DFT results

With HSE06@PBE, we obtain for the yttrium indium gallium oxide Y2InGaO6 (space group #187) (+1% axial strain in the [1-100] direction) a calculated VBM–CBM gap of 3.80 eV.
With GGA-PBE, we obtain for sodium manganese dioxide (space group #2) (+1% axial strain in the [001] direction) a calculated VBM–CBM gap of 1.65 eV.
With HSE06@PBE, we obtain for MgCdTe2 (space group R3m) a calculated VBM–CBM gap of 1.95 eV.
Calculations on ZnAl2O4 spinel (space group Fd-3m) (+2.25% uniaxial strain along [111]) with HSE06@PBE yield a calculated VBM–CBM gap of 5.71 eV.
Calculations on TaSSe (space group #160) with rVV10 yield a calculated VBM–CBM gap of 0.00 eV. In the lab, TaSSe (phase not stated) shows a band gap of 0 eV (a metal, no gap).
Calculations on NaSi (space group C2/c) (+2.4% biaxial strain in the (001) plane) with HSE06@PBE yield a calculated VBM–CBM gap of 1.67 eV.
With PBE0@PBE, we obtain for InGaPAs (space group #8) a calculated VBM–CBM gap of 1.78 eV.
Calculations on ScInGa2O6 (space group Cm) (-1% biaxial strain in the (001) plane) with DFT-LDA yield a calculated VBM–CBM gap of 1.83 eV.
With r2SCAN meta-GGA, we obtain for the tin silicide Sn3Si5 (space group #15) a calculated VBM–CBM gap of 0.69 eV.
Calculations on NaCl-type cesium bromide with PBE0 yield a calculated VBM–CBM gap of 6.33 eV. In the lab, CsBr (Pm-3m) shows a band gap of 7.3 eV.
Calculations on AlBN2 (space group #160) with PBE+D2 yield a calculated VBM–CBM gap of 3.10 eV.
Calculations on 1T-hafnium disulfide (space group #164) ((0001) biaxial strain, ε = +2.4%) with HSE06@PBE yield a calculated VBM–CBM gap of 1.91 eV. Experiment gives unstrained HfS2 (P-3m1) a band gap of 1.9 eV.
Calculations on W3ReS8 (space group P-6m2) (at 1.5 GPa) with DFT-LDA yield a calculated VBM–CBM gap of 0.00 eV.
Calculations on Cd4S3Se (space group C2/m) with r2SCAN meta-GGA yield a calculated VBM–CBM gap of 0.35 eV.
Calculations on bismuth thiophosphate (space group #82) (keeping the InPS4 lattice) with HSE03 yield a calculated VBM–CBM gap of 0.74 eV.
Calculations on the mercury cadmium selenide HgCdSe2 (space group #156) with DFT-LDA yield a calculated VBM–CBM gap of 0.00 eV.
With GGA-PBE, we obtain for the copper indium aluminum oxide Cu2InAlO4 (space group #12) (+0.5% axial strain in the [100] direction) a calculated VBM–CBM gap of 0.98 eV.
With HSE06@PBE, we obtain for a 2D form of indium monosulfide (biaxial strain ε_∥ = +1%) a calculated VBM–CBM gap of 2.68 eV.
Calculations on K5NaS3 (space group P-62m) with B3LYP yield a calculated VBM–CBM gap of 2.72 eV.
Calculations on the Pt-Ag-Cu-In compound PtAgCuIn (space group #47) with r2SCAN meta-GGA yield a calculated VBM–CBM gap of 0.00 eV.
With GGA-PBE, we obtain for MnCoNi2 (space group Pmmm) (-0.8% biaxial strain in the (001) plane) (remark: not the ground state) a calculated VBM–CBM gap of 0.00 eV.
With HSE06@PBE, we obtain for Ge5STe4 (space group #8) ((001) biaxial strain, ε = +2.4%) a calculated VBM–CBM gap of 0.58 eV.
With GGA-PBEsol, we obtain for strontium titanate (space group #99) a calculated VBM–CBM gap of 1.82 eV. When SrTiO3 (perovskite) is measured, the band gap is 3.2 eV (approximate value).
With B3LYP, we obtain for TaNbAs2P2 (space group Cm) (remark: doubtful: the step to a band edge, which was taken from another method's bands, may not hold here) a calculated VBM–CBM gap of 0.47 eV.